Simulation summary

LDA run on BiBaO3 (Pm-3m, no. 221), at 6 gigapascals finished: average volume per atom = 15.4 A^3/atom [observed: BiBaO3 (C2/m) at ambient pressure: volume = 16.51 Å³/atom (diffraction)]
r2SCAN run on Ga4In3P6As (Cm, no. 8), -1.5% (100) biaxial strain finished: average volume per atom = 22.4 A^3/atom
PET-OMat-S (machine-learned potential) run on Zn3HgMg3S7 (R3m, no. 160) finished: average volume per atom = 22.3 A^3/atom
PET-MAD-S 1.6 (machine-learned potential) run on PdSr3La (I4mm, no. 107) finished: average volume per atom = 43.4 A^3/atom
rigid-ion Morse (force field) run on α-SrSiO3 (C2/c) finished: average volume per atom = 15.4 A^3/atom [observed: volume = 14.92 Å³/atom (293 K, diffraction)]
rVV10 run on W2S3Se (R3m), R3m order with 20% unlike pairs finished: average volume per atom = 19.2 A^3/atom
HSE03 run on AgHfGe2 (P4/nmm, no. 129) finished: average volume per atom = 17.8 A^3/atom
Stillinger-Weber (force field) run on Zn4Hg3Te7 (R3m, no. 160), -4.5% (0001) biaxial strain finished: average volume per atom = 29.0 A^3/atom
PET-OMAD-S (machine-learned potential) run on In2CdSiO6 (R3, no. 146), under uniaxial strain of +4.5% in the [0001] direction finished: average volume per atom = 11.5 A^3/atom
r2SCAN run on WTi3C2N2 (R-3m, no. 166) finished: average volume per atom = 9.9 A^3/atom
HISS run on Mn3Si (Pm-3n, no. 223), at 8 gigapascals (remark: doubtful) finished: average volume per atom = 14.6 A^3/atom [observed: Mn3Si (Fm-3m) at ambient pressure: volume = 11.71 Å³/atom (diffraction)]
PBEsol run on Li2GeTe3 (Cm), Imm2 order finished: average volume per atom = 29.6 A^3/atom
LDA run on Hg2Sr3P4 (C2/m, no. 12) finished: average volume per atom = 23.0 A^3/atom
PBEsol run on Pd4NiCo (Amm2, no. 38) finished: average volume per atom = 13.4 A^3/atom
PET-OMAD-S (machine-learned potential) run on Ti3SiB (Cmcm, no. 63), at 2 gigapascals finished: average volume per atom = 13.7 A^3/atom
r2SCAN run on Pd5Pt2Fe2Mn (P4/mmm, no. 123) finished: average volume per atom = 14.5 A^3/atom